First-principles data

We ran DFT-HSE06 on LaZnGa in P4/nmm, no. 129 and found that its average DOS within approximately ±0.2 eV of the Fermi level is 0.584 states/eV per atom, its Voigt–Reuss–Hill shear modulus is 34.97 GPa, its VRH Young's modulus is 85.33 GPa, its elastic stiffness c11 is 103.3 GPa, its elastic stiffness c12 is 19.73 GPa and its elastic stiffness c13 is 31.40 GPa.
When ramsdellite TiO2 in Pnma (at 10 GPa) is calculated with GFN1-xTB (tight binding), the frequency of the lowest Γ-point optical mode (negative values denote imaginary frequencies) is 98.63 cm^-1.
When Cu2VTeS3 in Cm, no. 8 (+0.75% biaxial strain in the (001) plane) is calculated with rVV10 (remark: without LO-TO splitting), the highest optical phonon frequency at Γ is 444 cm^-1.
When YLuNi2Sb2 in P-4m2, no. 115 is calculated with SCAN+rVV10 (remark: doubtful: it includes the strain energy of another functional's geometry), the enthalpy of mixing ΔH_mix from the F-43m end members YNiSb and LuNiSb is 4.513 meV atom⁻¹.
When ordered W0.2Mo0.8C in P-6m2, no. 187 is calculated with mBEEF, the average DOS within approximately ±0.2 eV of the Fermi level is 0.192 states/eV per atom.
We ran DFT-r2SCAN on PbB2SnO6 in R-3, no. 148 and found that its computed energy gap is 4.04 eV.
We ran DFT-PBEsol on zircon ScVO4 (remark: without LO-TO splitting) and found that its highest optical phonon frequency at Γ is 924 cm^-1. Experiment gives it a highest zone-centre phonon of 914.2 cm⁻¹ (powder, Raman).
When V2RhC in R-3m, no. 166 is calculated with HISS, the computed energy gap is 0.00 eV.
We ran DFT-PBEsol on Pd2AgSn2 in P3m1, no. 156 and found that its elastic stiffness c33 is 191.5 GPa, its elastic stiffness c44 is 27.77 GPa, its direction-averaged Drude plasma frequency is 5.067 eV, its Drude ħω_p (ab-plane component) is 5.583 eV, its intraband plasma frequency ωp (E ∥ c) is 3.830 eV and its ρ0λ averaged over transport directions is 15.45 10⁻¹⁶ Ω m².
When YZr2Ni in P4mm is calculated with HISS+SOC, the average volume per atom is 22.0 Å³ per atom.
When gamma-nitrogen (N) (at 1 GPa) is calculated with CHGNet 0.3.0+D3(BJ) (machine-learned potential) (remark: doubtful: it relaxed to a cell whose proportions differ from the given one's by over 8%; without LO-TO splitting), the highest optical phonon frequency at Γ is 2400 cm^-1. In experiments on N2 (Pa-3) at ambient pressure, the highest zone-centre phonon is 2328 cm⁻¹ (Raman).
When CaOCl in C2/m, no. 12 is calculated with DFT-r2SCAN, the ρ is 2.493 g cm⁻³, the average nearest-neighbour interatomic distance is 2.200 Å, the unit-cell edge length a is 6.560 Å, the b-axis length is 4.076 Å, the β (conventional cell) is 95.39 degrees and the average of the 10 shortest interatomic distances from the Cl site is 3.356 Å.
When TlAlPAs in R3m, no. 160 is calculated with DFT-r2SCAN, the harmonic mean of the directional hole effective masses is 0.112 mₑ, the Voigt–Reuss–Hill shear modulus is 34.84 GPa, the VRH Young's modulus is 88.67 GPa, the elastic stiffness c11 is 119.5 GPa and the elastic stiffness c12 is 42.23 GPa.
When K2SnSe3 in P-1 (-1% biaxial strain in the (001) plane) is calculated with DFT-r2SCAN, the static k value is 7.8.
When TaNi5 in P-62m, no. 189 (-4.5% uniaxial strain along [0001]) is calculated with DFT-HSE06, the average DOS within approximately ±0.2 eV of the Fermi level is 0.432 states/eV per atom, the strain energy Es is 22.37 meV atom⁻¹ and the uniaxial stress σ (positive in tension) is -14.33 GPa.
We ran PET-OMat-S (machine-learned potential) on La2S3 in R-3c, no. 167 and found that its average volume per atom is 29.8 Å³ per atom. When La2S3 (Pnma) is measured, the volume is 25.78 Å³/atom (diffraction).
We ran DFT-r2SCAN on AlB2N3 in I-4m2, no. 119 (+0.75% biaxial strain in the (110) plane) and found that its computed min. direct gap is 4.183 eV.
We ran HSEsol on Y3Sc5O4 in C2 and found that its average volume per atom is 16.8 Å³ per atom.
We ran DFT-PBEsol on NbZr2SiC4 in P3m1, no. 156 and found that its computed energy gap is 0.00 eV.
When L12 VRh3 (-2.4% uniaxial strain along [001]) is calculated with HISS, the average DOS within approximately ±0.2 eV of the Fermi level is 0.350 states/eV per atom, the mean Fermi velocity ⟨vF⟩ is 6.991 10⁵ m/s, the strain energy Es is 8.450 meV atom⁻¹ and the uniaxial stress σ (positive in tension) is -8.672 GPa.
We ran r²SCAN+SOC on LuCuSi in P6_3mc, no. 186 (+1% biaxial strain in the (0001) plane) and found that its average volume per atom is 17.1 Å³ per atom. Experimentally, unstrained LuCuSi (P63/mmc) has a volume of 17.33 Å³/atom (diffraction).
We ran rVV10 on HfVSe2Te2 in P2/m, no. 10 and found that its computed energy gap is 0.00 eV.
When Ti3S2O4 in C2/m, no. 12 is calculated with HSE06+D3(BJ), the E_form is -2.51 eV per atom.
When BaLaTe2 in R-3m, no. 166 (+2% biaxial strain in the (0001) plane, other dimensions held) is calculated with DFT-r2SCAN, the average DOS within approximately ±0.2 eV of the Fermi level is 0.556 states/eV per atom, the mean Fermi velocity ⟨vF⟩ is 4.848 10⁵ m/s, the strain energy Es is 8.608 meV atom⁻¹ and the mean in-plane normal stress in the tension-positive convention is 1.706 GPa.
We ran DFT-PBEsol on Sc4HfCu in P4/mmm, no. 123 and found that its compression modulus is 70 GPa.
We ran DFT-PBEsol on Fr2Na3Br5 in C2/m, no. 12 and found that its effective mass of electrons is 0.31 mₑ.
We ran DFT-PBEsol on Sr2CuO2Cl in R-3m, no. 166 and found that its Voigt–Reuss–Hill shear modulus is 20.08 GPa, its VRH Young's modulus is 53.76 GPa, its elastic stiffness c11 is 88.67 GPa, its elastic stiffness c12 is 46.15 GPa and its elastic stiffness c13 is 36.32 GPa.
When InGaNBi in P3m1, no. 156 is calculated with rMS-RPBEl, the average volume per atom is 22.7 Å³ per atom.
When Sn2Se5 in C2/m is calculated with DFT-HSE06, the E_form is -0.12 eV per atom.
We ran r²SCAN+D3(BJ) on IrOI2 in Immm, no. 71 and found that its frequency of the lowest Γ-point optical mode (negative values denote imaginary frequencies) is 57.59 cm^-1.
When Rh2PdZn3 in P4/mmm, no. 123 (at 12 GPa) is calculated with DFT-HSE06, the average DOS within approximately ±0.2 eV of the Fermi level is 0.269 states/eV per atom.
We ran DFT-HSE06 on TiVRhGa in F-43m, no. 216 and found that its total magnetic moment per atom is 0.75 μB/atom.